{"compound": "ThTe4", "space_group": "P4/nmm", "method": "r²SCAN", "fraction of incident solar radiation absorbed by a flat surface [%]": 42, "plasmonic quality factor −ε1/ε2 at 633 nm": 0.13, "R at 633 nm [%]": 54, "visible light transmittance of a film 10 nm thick [%]": 47}
{"compound": "HgAs2O6", "space_group": "P-31m", "method": "r2SCAN+rVV10", "mass density [g/cm^3]": 7.25, "E_hull (compound itself excluded from the hull) [meV per atom]": -71, "cohesive energy per atom [eV per atom]": 3.87}
{"compound": "Th2Ir6B3", "space_group": "Pmm2", "method": "GGA-PBEsol", "volume [Å3/atom]": 14}
{"compound": "huntite-type YAl3(BO3)4", "method": "DD-r2SCANH with spin-orbit coupling", "DD-r2SCANH minimum direct gap minus fundamental gap [eV]": 0.04}
{"compound": "BaHfN2", "space_group": "P6_3/mmc", "method": "HSE", "calculated band gap Eg [eV]": 0.6, "experimental value": "BaHfN2 (P4/nmm): band gap = 2.17 eV (polycrystal, optical absorption edge)"}
{"compound": "Li2CaO2", "space_group": "P-3m1", "method": "HSE", "calculated band gap Eg [eV]": 6.4}
{"compound": "rock-salt LaBi", "method": "GGA-PBEsol", "intrinsic (phonon-limited) resistivity along the easy transport direction at room temperature [μΩ-cm]": 39.22, "electrical resistivity anisotropy ratio (max/min)": 1.00, "phonon-limited electrical resistivity at 77 K from the Ziman formula [μΩ-cm]": 7.87, "phonon-limited (1/ρ)(dρ/dT) at room temperature [% per K]": 0.35, "τ_Drude(300 K) [fs]": 46.8, "Drude plasma frequency ωp from PBEsol [eV]": 1.63}
{"compound": "ThRhBi", "space_group": "F-43m", "method": "r2SCAN+rVV10", "average electron effective mass [m₀]": 0.28}
{"compound": "BePdS2", "space_group": "P-4m2", "method": "HSE", "calculated direct gap Eg^dir [eV]": 1.92}
{"compound": "Li3CdZn2Sb3", "space_group": "Imm2", "method": "r²SCAN", "hole effective mass in the heaviest direction [m₀]": 0.29, "vertical energy spacing from the valence band edge to the next band below [eV]": 0.00, "smallest splitting between the lowest and next conduction bands near the conduction band minimum [eV]": 0.42, "minimum VB1–VB2 splitting over states near the VBM [eV]": 0.00, "average effective mass of the heavier carrier [m₀]": 0.27}
{"compound": "Li5Mg2N3", "space_group": "R-3m", "method": "r²SCAN", "mass density [g/cm^3]": 2.00, "E_hull (compound itself excluded from the hull) [meV per atom]": 29, "cohesive energy per atom [eV per atom]": 3.18}
{"compound": "LaPSeS3", "space_group": "I4_1cd", "method": "r2SCAN+rVV10", "volume [Å3/atom]": 26}
{"compound": "Li2MgH4", "space_group": "P4_122", "method": "r2SCAN's bands fitted to HSE06's (with spin-orbit coupling)", "band gap Eg used in the calculation (HSE06 including spin–orbit interaction, overlap counted as negative) [eV]": 4.63}
{"compound": "Fr2YAcS4", "space_group": "R-3m", "method": "r²SCAN", "volume [Å3/atom]": 33}
{"compound": "Li2NiUO4", "space_group": "Imm2", "method": "r2SCAN+U", "heat of formation [eV per atom]": -2.4}
{"compound": "Zn7BeSi4O16", "space_group": "P2", "method": "r²SCAN", "mass density [g/cm^3]": 4.56, "E_hull (compound itself excluded from the hull) [meV per atom]": 34, "cohesive energy per atom [eV per atom]": 5.12}
{"compound": "LuGaGe", "space_group": "Cmcm", "system": "element: Ge", "method": "PBEsol, harmonic", "one-dimensional root mean square displacement of germanium atoms at 298 K (PBEsol) [Å]": 0.084}
{"compound": "In2S3", "space_group": "Imm2", "method": "HSE", "heat of formation [eV per atom]": -0.6, "experimental value": "In2S3 (I41/amd): formation enthalpy = -355.8 kJ/mol, or -0.7375 eV/atom (298 K)"}
{"compound": "LiHg2S2I", "space_group": "Cmc21", "method": "HSE", "calculated direct gap Eg^dir [eV]": 1.95}
{"compound": "CuPt-ordered Ga0.5Al0.5As", "method": "r²SCAN", "smallest direct gap of the r2SCAN band structure underlying the model [eV]": 1.26}
{"compound": "TiSnO4", "space_group": "C2/m", "method": "r2SCAN+rVV10", "mass density [g/cm^3]": 5.10, "cohesive energy per atom [eV per atom]": 5.88}
{"compound": "Ra2HgWO6", "space_group": "Fm-3m", "method": "HSE", "calculated direct gap Eg^dir [eV]": 4.24, "mass density [g/cm^3]": 10.00, "E_hull (compound itself excluded from the hull) [meV per atom]": 73}
{"compound": "Sr2LaNbO6", "space_group": "P2_1", "method": "r²SCAN", "remark": "without LO-TO splitting", "maximum zone-center phonon frequency (no LO-TO splitting) [cm-1]": 726}
{"compound": "BiAsTe2Se", "space_group": "R3m", "method": "HSE", "calculated direct gap Eg^dir [eV]": 0.89}